{"compound": "LaYH2I4", "space_group": "C2/m", "method": "PET-OMat-S+D3(BJ) (machine-learned potential)", "remark": "without LO-TO splitting", "ω_max(Γ) [1/cm]": 968}
{"compound": "sellaite (MgF2)", "system": "+3% biaxial strain in the (110) plane, other dimensions held", "method": "DFT (r2SCAN)", "remark": "without LO-TO splitting", "ω_max(Γ) [1/cm]": 484, "measured": "unstrained MgF2 (P42/mnm): highest zone-centre phonon 515 cm⁻¹ (polarized Raman scattering at room temperature)"}